Formula  Space group  Case  lab value  Theory  Mean atomic volume [Å³ per atom]
B7N2P2As3  Cm, no. 8  -  -  r²SCAN+rVV10  10.7
In3NAsSb  Cm, no. 8  ordered, space group Cm, 67% unlike pairs  -  SevenNet-0 (machine-learned potential)  26.6
TlIF6  R-3m, no. 166  -  -  DFT (LDA)  16.2
Nb-Au compound NbAu4  I4/mmm, no. 139  -  -  DFT-PBEsol  17.0
GeSeTe  Immm, no. 71  -  -  rVV10  31.1
Ta2NbW5  Amm2  -  -  SOGGA  16.2
Cu2HgGeTe4  C2, no. 5  -  -  PET-MAD-S 1.6 (machine-learned potential)  28.8
Mo-Re compound Mo3Re5  P4/mmm, no. 123  -  -  DFT-r2SCAN  15.1
silver cadmium gallium oxide (AgCd2GaO4)  Fmm2, no. 42  -  -  DFT-r2SCAN  15.0
Mg-Ag-Al-In compound Mg8Ag6AlIn  I4/mmm, no. 139  -  -  DFT-r2SCAN  18.8
calcium hexafluorotitanate  Fm-3m, no. 225  -  CaTiF6 (R-3m): volume 16.99 Å³/atom (diffraction)  DFT-r2SCAN  17.6
orthorhombic MnCoSi  Pnma, no. 62  (001) plane strained biaxially by +1%  unstrained MnCoSi (Pnma): volume 12.27 Å³/atom (diffraction)  DFT-PBEsol  11.7
calcium zinc oxide (CaZn3O4)  Cm, no. 8  -  -  DFT-r2SCAN  13.2
copper zinc oxide (CuZnO2)  P3m1, no. 156  -  -  vdW-DF-cx  11.7
indium phosphide  -  -  volume 25.27 Å³/atom (diffraction)  DFT-HSE06  25.7
C24H18NPS  P-1, no. 2  at a pressure of 2 GPa  C24H18NPS (P-1) at ambient pressure: volume 10.67 Å³/atom (293 K, diffraction)  r²SCAN+D3(BJ)  9.1
In6GaAsP2Sb4  Cm  -  -  SOGGA  29.5
Ta-V-Ni-Hg compound TaV2Ni6Hg3  Cmmm, no. 65  -  -  DFT-r2SCAN  14.0
Ti-Fe-Pt-Ni compound TiFePtNi  P4mm, no. 99  -  -  MACE-MPA-0 (machine-learned potential)  13.7
scandium tantalum cobalt silicide (ScTaCoSi2)  C2/m, no. 12  -  -  PET-OMat-S (machine-learned potential)  14.9
rubidium thallium copper hydride (RbTlCu2H4)  F-43m, no. 216  -  -  DFT-PBEsol  13.7
Ge2SeTe  Pmn21  +1.2% biaxial strain in the (010) plane  -  r²SCAN+rVV10  26.6
TaNbSi3C5  P3m1  -  -  DFT-PBEsol  11.8
calcium strontium orthosilicate  Cmcm, no. 63  -  SrCaSiO4 (Pna21): volume 13.21 Å³/atom (diffraction)  DFT-r2SCAN  11.4
Cd5ZnSSe5  P3m1, no. 156  -  -  DFT-r2SCAN  27.3
Fe-Rh-Pt compound Fe3RhPt2  P3m1, no. 156  -  -  DFT-HSE06  14.1
Ba-Ag compound BaAg2  P6/mmm, no. 191  -  BaAg2 (Imma): volume 27.99 Å³/atom (293 K, diffraction)  mBEEF  30.6
Ti4MoGeSi2  Imm2, no. 44  (001) plane strained biaxially by +1.2%  -  HISS  15.0
SrAu2SiS4  I222, no. 23  -  -  DFT-r2SCAN  23.8
Ag8In  I4/mmm  -  -  PET-OMAD-S (machine-learned potential)  17.1
Rb-K-Pb-Bi compound RbKPb2Bi2  P3m1, no. 156  -  -  r²SCAN+SOC  41.7
LiCoC4O4  P-43m, no. 215  at a pressure of 4 GPa  -  DFT-PBEsol  15.8